Measurements on PbO (P4/nmm) find a volume of 19.65 Å³/atom (30 K, diffraction). When lead monoxide [P6₃mc] is calculated with DFT (LDA), the mean atomic volume is 19.8 A^3/atom.
We ran hybrid DFT (HSE06) on Cu2MnSiS3Se [Cm] and found that its highest spin magnetic moment among all atomic sites is 4.460 μ_B.
We ran DFT (r2SCAN) on NbCrPt14 [P-1] and found that its mean atomic volume is 15.3 A^3/atom.
When H1 In1 Na1 Sb1 [P6₃mc] (constrained to the NaInAsH lattice) is calculated with hybrid DFT (HSE06), the calculated E_gap is 1.13 eV.
Experimentally, unstrained NiTiO3 (R-3) has a density of 5.097 g/cm³. Experimentally, unstrained NiTiO3 (ilmenite type, R-3) has a = 5.039, c = 13.811 Å. We ran hybrid DFT (HSE06) on ilmenite nickel titanium oxide [R3̄] (uniaxial strain ∥ [0001]: -1%) and found that its unit-cell parameter a is 5.037 Å, its cell parameter along the c axis is 13.66 Å, its density ρ is 5.130 g/cm^3, its average nearest-neighbor distance is 1.898 Å, its shortest Ti–neighbor distance in the first coordination shell is 1.861 Å and its distance from Ti to its farthest first-shell neighbor is 2.085 Å.
We ran hybrid DFT (HSE06) on Na2ZnBr2I2 [P1] (remark: without LO-TO splitting) and found that its highest-frequency Γ mode without LO–TO splitting is 200 cm^-1.
When F1 N1 S1 [P4̄2₁c] (P = 3 GPa) is calculated with r²SCAN+D3(BJ) (remark: doubtful: two programs disagree under rev-vdW-DF2), the (V − V0)/V0 is -10.40 %.
When Pt5CuP [P4/mmm] (+0.75% biaxial strain in the (001) plane) is calculated with hybrid DFT (HSE06), the mean density of states in a window of roughly ±0.2 eV centred on EF is 0.525 states/eV per atom.
When GaPO4 (P3121) at ambient pressure is measured, the volume is 12.74 Å³/atom (293 K, diffraction). When gallium orthophosphate [I4₁/a] (P = 6 GPa) is calculated with DFT (r2SCAN), the mean atomic volume is 10.0 A^3/atom.
When NbRuO4 [Cmmm] (on the lattice of NbGeO4) is calculated with DFT (PBEsol), the mean density of states in a window of roughly ±0.2 eV centred on EF is 0.517 states/eV per atom, the spin polarization P close to the Fermi level is -27.53 % and the highest spin magnetic moment among all atomic sites is 0.664 μ_B.
When 2H-LiTaS₂ [P6₃/mmc] (uniaxial strain ∥ [11̄00]: -0.5%) is calculated with DFT (r2SCAN), the strain averaged over the two transverse directions is 0.107 %.
When Pd₂Ni₃In₂ intermetallic [C2/m] ([100], [010] shear strain component = +4.5%) is calculated with PBEsol+DMFT, the maximum dynamically screened moment of a d shell in the paramagnetic state is 0.319 μ_B, the instantaneous d-shell moment (maximum over sites) is 1.009 μ_B and the effective mass enhancement is 1.807.